Benchmark for Tl2CeP2S7 (P21/c)

Volume: calculated: DFT (PBE) 28.11 Å³/atom; HSE06 hybrid DFT 27.41 Å³/atom; rVV10 25.62 Å³/atom; DFT (PBEsol) 24.71 Å³/atom; r2SCAN meta-GGA 26.35 Å³/atom; optB86b-vdW 25.04 Å³/atom; r2SCAN0 26.37 Å³/atom; PBE0 27.25 Å³/atom; r2SCANh 26.38 Å³/atom; HSEsol 25.35 Å³/atom; r2SCAN+rVV10 25.1 Å³/atom; optB88-vdW 25.58 Å³/atom; rev-vdW-DF2 25.16 Å³/atom; DFT-LDA 23.14 Å³/atom | expt.: 25.06 Å³/atom (175 K, diffraction)